First-principles data

| crystal | symmetry | system | measured | functional | result |
|---|---|---|---|---|---|
| monoclinic barium cadmium arsenide (Ba$_3$Cd$_2$As$_4$) | #12 | -3.6% uniaxial strain along [010] | Ba3Cd2As4 (C2/m): a = 17.089, b = 4.608, c = 7.304 Å (single crystal, 296 K, single-crystal X-ray diffraction, on the paper's own axes) | GGA-PBE | unit-cell parameter a 17.40 Å; b-axis length 4.487 Å; c lattice constant 7.527 Å; density ρ 5.711 g/cm3; average nearest-neighbor distance ⟨d$_{NN}$⟩ 2.907 Å; min. Cd–1NN distance 2.739 Å |
| cubic beryllium zinc selenide (Be$_3$ZnSe$_4$) | #215 | - | - | r²SCAN | directionally averaged hole effective mass (harmonic mean) 0.381 m_e; arithmetic mean of the Voigt and Reuss shear moduli 47.06 GPa; isotropic Young's modulus in the Voigt–Reuss–Hill (VRH) scheme 117.0 GPa; elastic constant C$_{11}$ 120.2 GPa; elastic constant C$_{12}$ 53.44 GPa |
| ST12 Ge | - | - | volume = 20.45 Å³/atom (diffraction) | MACE-MPA-0 (machine-learned potential) | V/N 22 A^3/atom |
| rhombohedral ruthenium cobalt nickel silicide (Ru$_2$CoNiSi$_8$) | #160 | - | - | GGA-PBE | unit-cell parameter a 3.831 Å; c lattice constant 39.91 Å; density ρ 5.348 g/cm3; average nearest-neighbor distance ⟨d$_{NN}$⟩ 2.366 Å; min. Ru–1NN distance 2.397 Å; first-shell Ru bond distance (max.) 2.508 Å |
| AsSbSTe$_2$ | - | two-dimensional crystal | - | LAK | calculated direct gap E$_g$,dir 1.011 eV |
| tetragonal hafnium zirconium molybdenum nitride (Hf$_2$ZrMoN$_4$) | #99 | at 6 GPa | - | GGA-PBE | D(E) averaged from about 0.2 eV below to about 0.2 eV above E$_F$ 0.465 states/eV per atom |
| SrAl2TiO6 | R32 | - | - | r²SCAN | V/N 10 A^3/atom |
| cubic Nb-Sn compound Nb$_3$Sn | #221 | -1.5% biaxial strain in the (111) plane | - | PW91 | D(E) averaged from about 0.2 eV below to about 0.2 eV above E$_F$ 1.010 states/eV per atom; average electron speed at the Fermi level 3.012 10⁵ m/s; E$_{strain}$ 7.671 meV per atom; average in-plane stress (σ$_{xx}$ + σ$_{yy}$)/2 (tensile > 0) -4.747 GPa |
| trigonal Ga$_3$InSe$_3$S | #156 | - | - | r2SCAN+D3(BJ) | m$_e$* 0.18 m_e |
| tetragonal scandium niobium oxide (ScNbO$_4$) | #115 | at 6 GPa | - | MACE-MPA-0+D3(BJ) (machine-learned potential) | V/N 10 A^3/atom |
| hexagonal W-Mo-Ru compound WMoRu$_6$ | #187 | +1% biaxial strain in the (0001) plane | - | LDA | D(E) averaged from about 0.2 eV below to about 0.2 eV above E$_F$ 0.997 states/eV per atom |
| monoclinic sodium copper oxide (NaCu$_7$O$_4$) | #12 | - | - | GGA-PBE | V/N 14 A^3/atom |